cubic Cu₇Ge (Fm-3m); HSE12s; computed band gap 0.0 eV
rhombohedral CaLa₂HfO₆ (R3); r2SCAN; energy of formation -3.7 eV per atom
Zr2S (P63/mmc); mBEEF; density of states within about 0.2 eV of the Fermi level 0.390 states/eV per atom
monoclinic Na₂In₃Cl₅ (C2/m); r2SCAN; static permittivity 38
trigonal BaSi2 (P-3m1); r2SCAN (remark: without LO-TO splitting); top optical phonon 402 cm⁻¹ [expt.: BaSi2 (orthorhombic, Pnma): highest zone-centre phonon 486 cm⁻¹ (film, Raman microscopy)]
rhombohedral NaS (R3m); HSE06; computed band gap 2.3 eV
CoNi2AgAl4 (P4/mmm); HISS+SOC; volume 13 Å³ per atom
tetragonal Au₂AgZn (P4/mmm), at 6 GPa; HSE06; density of states within about 0.2 eV of the Fermi level 0.236 states/eV per atom; mean Fermi velocity 12.32 10⁵ m/s
C15 TiCr₂, -3% biaxial strain in the (001) plane; OFR2; density of states within about 0.2 eV of the Fermi level 0.530 states/eV per atom; energy relative to the unstrained cell 23.68 meV/atom; mean in-plane stress, positive in tension -9.873 GPa
rhombohedral Mg₂SeTe (R-3m), +1% uniaxial strain along [1-100], other dimensions held; PBEsol; energy relative to the unstrained cell 0.712 meV/atom; uniaxial stress, positive in tension 1.026 GPa
rhombohedral SrAg₂PbCl₆ (R-3); PBEsol (remark: doubtful); hole mass (harmonic mean over directions) 2.353 m_e
hexagonal NbRu₅ (P-62m); HSE06; lowest optical phonon at the zone centre (negative if imaginary) 157.2 cm⁻¹